Simulation summary

Al-doped Si with a dopant concentration of 9×10¹⁴/cm³ and +0.36% strain
functional: effective-mass theory with HSE06 parameters and dopant level
dopant ionisation energy: 43.2 meV
rms radial extent: 2.51 nm

KLi₃SiO₄ (I4₁/a)
functional: DFT (r2SCAN)
magnetic moment per atom: 0.00 Bohr magnetons per atom

PtW₂Mo₆Se₁₆ (P3m1)
functional: r2SCAN+rVV10
magnetic moment per atom: 0.00 Bohr magnetons per atom

SrZrGe₂O₇ (C2)
functional: hybrid DFT (HSE06)
calculated Eg^dir: 5.81 eV

sodium ferrate(V) (I4̄2m)
functional: r2SCAN+U
volume per atom: 14.6 Å³/atom

LaNi₂Si₂ (I4/mmm), (103) surface, treated as non-magnetic
functional: r2SCAN+rVV10
surface energy σ: 1.67 J/m²

Na₃ErCl₆ (P3̄c1)
functional: r2SCAN+rVV10
volume per atom: 24.8 Å³/atom
experiment: Na3ErCl6 (P21/c): volume 25.21 Å³/atom (diffraction)

Ag on Ag(100), at 330 K and 2 ML/s
functional: DFT (PBE)
adatom diffusion barrier on a flat terrace: 0.434 eV
step-edge descent barrier: 0.500 eV

FeCoAs₂ (Pmn2₁)
functional: DFT (r2SCAN)
remark: the magnetic order is undecided
largest local moment: 1.56 μB
volume magnetization μ0M: 0.21 T
unsigned degree of spin polarisation at EF: 81 %
energy advantage of parallel spin alignment over the best alternative arrangement: 2 meV per magnetic atom

Eu₂NH₂ (P3̄m1)
functional: DFT (r2SCAN)
remark: the magnetic order is undecided
largest local moment: 6.34 μB
volume magnetization μ0M: 0.00 T
unsigned degree of spin polarisation at EF: 0.0 %
energy advantage of parallel spin alignment over the best alternative arrangement: -1 meV per magnetic atom

monazite-type bismuth(III) phosphate
functional: DD-r2SCANH with spin-orbit coupling
calculated bandgap energy: 5.61 eV
experiment: band gap 3.92 eV (powder, diffuse reflectance)

C38-type manganese aluminum germanide
functional: DFT (r2SCAN)
largest local moment: 2.56 μB
volume magnetization μ0M: 0.62 T
unsigned degree of spin polarisation at EF: 45 %
energy advantage of parallel spin alignment over the best alternative arrangement: 24 meV per magnetic atom
experiment: ordered moment 1.4 μB (powder, for Mn, neutron diffraction), saturation magnetisation 0.369 T (tetragonal, single crystal, 298 K, magnetization curves)

NaSr₃TaO₆ (R3̄c)
functional: r2SCAN (on a learned potential's structures, which DFT didn't relax again where its forces were small, with any size correction from that potential's own relaxations)
activation barrier for interstitial hydrogen migration in three dimensions: 0.84 eV

K₃CaH₅ (P4/mbm)
functional: DFT (r2SCAN)
magnetic moment per atom: 0.00 Bohr magnetons per atom

Ba₂GaSbO₆ (Fm3̄m)
functional: an optimally tuned hybrid with spin-orbit coupling
calculated bandgap energy: 2.83 eV

gallium antimonate (P4̄2₁m), (110) surface
functional: HSE06, with the vacuum from r2SCAN+rVV10
ionization energy I from DFT-HSE06: 9.05 eV
electron affinity χ of the lowest-energy surface calculated with HSE06: 6.40 eV